tetragonal spinel MgMn2O4
functional: r2SCAN+U
volume: 10.9 Å³ per atom
observed: volume 10.88 Å³/atom (diffraction)

Cs2BaThSe4 (P2/m)
functional: r2SCAN+rVV10
volume: 37.4 Å³ per atom

LuAu2 (I4/mmm)
functional: r2SCAN
volume: 19.8 Å³ per atom

Rb2USnS4 (P2/m, No. 10)
functional: r2SCAN+rVV10
volume: 28.3 Å³ per atom

LaAu3 (Pmmn, No. 59)
functional: r2SCAN
volume: 22.5 Å³ per atom

Zr3Ni2RuGa3 (P-62m, No. 189)
functional: r2SCAN
volume: 16.0 Å³ per atom

Y8PtSe3S4 (R-3m, No. 166)
functional: r2SCAN
volume: 22.8 Å³ per atom

Cs3Pb2MgF9 (P-3m1, No. 164)
functional: r2SCAN
volume: 19.2 Å³ per atom

C7H7BrN2O (P-1, No. 2)
functional: r2SCAN+rVV10
volume: 10.3 Å³ per atom
observed: volume 10.96 Å³/atom (295 K, diffraction)

SrPtP2 (Cmcm, No. 63)
functional: r2SCAN
volume: 20.8 Å³ per atom

Ti2Fe2Co2GaAl (P-4m2)
functional: r2SCAN
volume: 11.9 Å³ per atom

NbAt4 (C2/m, No. 12)
functional: r2SCAN+rVV10
volume: 38.8 Å³ per atom

TaFeGe (Pnma, No. 62)
functional: r2SCAN
volume: 14.5 Å³ per atom

CaScAl (P63/mmc)
functional: r2SCAN
volume: 25.0 Å³ per atom

Ba2Pd6Bi (C2/m, No. 12)
functional: r2SCAN
volume: 22.0 Å³ per atom

Ba6Pt2S (R-3)
functional: r2SCAN
volume: 46.6 Å³ per atom

BiMnCr2O8 (Cmmm)
functional: r2SCAN+U
volume: 10.5 Å³ per atom

CeIrIn (P-62m, No. 189)
functional: r2SCAN
volume: 21.9 Å³ per atom

LiSr3Cd (Cmcm, No. 63)
functional: r2SCAN
volume: 39.0 Å³ per atom

Au5Sb (P4/mmm)
functional: r2SCAN
volume: 19.0 Å³ per atom

Cs3Hg2PaSe6 (C2/m, No. 12)
functional: r2SCAN+rVV10
volume: 33.8 Å³ per atom

SrAg2PbBr6 (R-3)
functional: r2SCAN+rVV10
volume: 31.9 Å³ per atom

Mg8Pt2Cu (Immm, No. 71)
functional: r2SCAN
volume: 18.2 Å³ per atom

K2BaFeO4 (I-4)
functional: r2SCAN+U
volume: 18.1 Å³ per atom

AgAl6 (P-1, No. 2)
functional: r2SCAN
volume: 16.2 Å³ per atom

SrMg2Al9 (R-3m, No. 166)
functional: r2SCAN
volume: 19.5 Å³ per atom

NbCo2Ni (R-3m, No. 166)
functional: r2SCAN
volume: 11.9 Å³ per atom

ordered MgIn0.75Al0.25 (P4/mmm, No. 123)
functional: r2SCAN
volume: 22.0 Å³ per atom

LiAgO2 (P42/mmc, No. 131)
functional: r2SCAN
volume: 11.5 Å³ per atom

BaRuOF4 (Pbcm, No. 57)
functional: r2SCAN
volume: 14.1 Å³ per atom

Nb2Co2Au (P4/mbm, No. 127)
functional: r2SCAN
volume: 14.8 Å³ per atom

Nb6MnRu5 (Immm)
functional: r2SCAN
volume: 15.6 Å³ per atom